MoSi₂Ti₃ in No. 42
functional: DFT-PBEsol
volume: 14.8 Å³ per atom

CdSnS2 in R-3m
functional: vdW-DF-C09
volume: 22.1 Å³ per atom

AlLaTe₂ in No. 6
functional: SCAN0
volume: 29.2 Å³ per atom

RhTi in No. 63
functional: MACE-MPA-0 (machine-learned potential)
volume: 14.9 Å³ per atom
lab value: RhTi (P4/mmm): volume 14.60 Å³/atom (diffraction)